Mn2 O6 Pb1 Zr1 (R3) was studied in DFT (PBEsol), where its max. atomic spin moment m<sub>s</sub> equals 4.163 Bohr magnetons.

Within HSE06@PBE, F1 H3 Na4 (Pm-3m) (+1% uniaxial strain along [110], other dimensions held) is found to have a computed energy gap of 4.9 eV.

Ge1 O4 Ti1 (Cmmm) (on the lattice of SnGeO4) was studied in DFT (PBE), where its mean nearest-neighbor separation equals 1.993 Å and its mean distance between the titanium site and the 6 closest atoms equals 2.022 Å.

Al4 Co1 (R-3m) was studied in EAM (force field) (remark: doubtful: it relaxed to a cell whose proportions differ from the given one's by over 8%), where its V/N equals 15 Å³ per atom.

Within PET-OMat-S (machine-learned potential), C11b niobium disilicide (+1% biaxial strain in the (001) plane) is found to have an E(ε) − E(0) of 3.039 meV per atom and an average in-plane stress (tensile positive) of 3.220 GPa.

Within DFT (PBEsol), Br2 Hf1 K1 P1 (P-6m2) is found to have a V/N of 30 Å³ per atom.

Hf1 N2 Nb1 (Cm) (+1% biaxial strain in the (001) plane) was studied in PET-MAD-S 1.6 (machine-learned potential), where its E(ε) − E(0) equals 3.508 meV per atom and its average in-plane stress (tensile positive) equals 4.853 GPa.

Within DFT (PBE), bismuth(III) selenide (Pnma) is found to have an effective mass of electrons of 0.27 m_0. Experimentally, Bi2Se3 (R-3m) has an electron mass of 0.16 m_e (density-of-states, from transport, extrapolated to band edge).

Ge4SSe2Te (Pm) (-2% biaxial strain in the (001) plane) was studied in PBE0@PBE, where its computed energy gap equals 1.3 eV.

zinc(II) oxide (F-43m) (-1% biaxial strain in the (111) plane) was studied in Tersoff (force field), where its E(ε) − E(0) equals 1.645 meV per atom and its average in-plane stress (tensile positive) equals -2.257 GPa.

A freestanding sheet of Hf1 Se4 Ta1 (-1.5% biaxial strain in its plane) was studied in PBEsol+SOC, where its work function Φ equals 4.9 eV.

N3 W4 (I4/mmm) was studied in PET-OMAD-S (machine-learned potential), where its lowest Γ-point phonon frequency excluding acoustic modes (imaginary reported as negative) equals -190.9 1/cm.

Mn1 O4 V1 (Cmcm) (-3% uniaxial strain along [100]) was studied in MACE-MPA-0 (machine-learned potential) (remark: doubtful: it relaxed to a cell whose proportions differ from the given one's by over 8%), where its V/N equals 13 Å³ per atom.

In2AlN2As (Imm2) was studied in PET-MAD-S 1.6 (machine-learned potential), where its lowest Γ-point phonon frequency excluding acoustic modes (imaginary reported as negative) equals 96.76 1/cm.

Within PBE+D3(BJ), CsAgF2 (R-3m) (remark: doubtful) is found to have a m<sub>h</sub>* (harmonic average over directions) of 2.500 m_0.

C1 Si3 Sn2 (P3m1) (at 8 GPa) was studied in DFT (PBE), where its average DOS within approximately ±0.2 eV of the Fermi level equals 0.358 states/eV per atom.

Within DFT (PBEsol), Mo1 Nb2 W2 (C2/m) (-3% biaxial strain in the (001) plane, other dimensions held) is found to have an average DOS within approximately ±0.2 eV of the Fermi level of 0.489 states/eV per atom, an E(ε) − E(0) of 56.67 meV per atom and an average in-plane stress (tensile positive) of -20.20 GPa.

Within AM05, beta-Sn3N4 (P63/m) (remark: doubtful: it includes the strain energy of another functional's geometry) is found to have an E<sub>f</sub> of 0.3 eV/atom.

Within r²SCAN+D3(BJ), Ag2 As2 Hg1 S6 Zn1 (P1) (remark: doubtful: it includes the strain energy of another functional's geometry) is found to have an E<sub>f</sub> of -0.3 eV/atom.

SnCdO2 (P4mm) (at 3 GPa) was studied in PBE+D3(BJ), where its a equals 3.931 Å, its lattice constant c equals 4.058 Å, its crystal density equals 6.968 g/cm³, its mean nearest-neighbor separation equals 2.206 Å, its shortest bond length from O to its first coordination sphere equals 2.193 Å and its longest O–neighbour distance in the first coordination sphere equals 2.244 Å.

Cl6 Cs2 Sc1 Tl1 (Fm-3m) (-0.8% biaxial strain in the (001) plane) was studied in HSE06 hybrid DFT, where its computed minimum vertical band gap equals 4.473 eV.

Within PET-OMAD-S (machine-learned potential), Mo1 N5 Ti4 (R-3m) (+3% uniaxial strain along [0001]) is found to have a V/N of 9 Å³ per atom.

Within rVV10, hexagonal boron nitride (remark: doubtful) is found to have a m<sub>h</sub>* (harmonic average over directions) of 0.962 m_0.

Within DFT (PBE), TiNbN2 (P-6m2) is found to have an a of 2.934 Å, a lattice constant c of 5.576 Å, a crystal density of 6.742 g/cm³, a mean nearest-neighbor separation of 2.188 Å and a smallest separation between any niobium atom and another atom of 2.205 Å.

Within DFT (PBEsol), iridium monosilicide (P2<sub>1</sub>3) (on the lattice of NiSi) is found to have a mean nearest-neighbor separation of 2.356 Å and a mean distance between the iridium site and the 7 closest atoms of 2.394 Å.

Mg3S2Te (P3m1) was studied in SevenNet-0 (machine-learned potential), where its lowest Γ-point phonon frequency excluding acoustic modes (imaginary reported as negative) equals 54.62 1/cm.

Hf2ZrTiSe8 (P-42m) was studied in SevenNet-l3i5 (machine-learned potential) (remark: without LO-TO splitting), where its highest optical phonon frequency at Γ equals 263 1/cm.

Within r2SCAN meta-GGA, As1 Hg1 Se2 (R-3m) is found to have an average DOS within approximately ±0.2 eV of the Fermi level of 0.457 states/eV per atom and an average Fermi velocity of 7.288 10⁵ m/s.

gallium(III) nitride (P6<sub>3</sub>/mmc) was studied in DFT-LDA (remark: without LO-TO splitting), where its highest optical phonon frequency at Γ equals 757 1/cm. In the lab, GaN (F-43m) shows a highest zone-centre phonon of 552 cm⁻¹.

Within DFT (PBEsol), L12 MnPt<sub>3</sub> (Pm-3m) is found to have an E<sub>f</sub> of -0.3 eV/atom.

Within SevenNet-l3i5 (machine-learned potential), Au1 In1 O1 (P-42m) is found to have a V/N of 20 Å³ per atom.

Within PET-OMat-S (machine-learned potential), ordered RuGe<sub>0.25</sub>Si<sub>0.75</sub> (R3) is found to have a bulk modulus K of 187 GPa.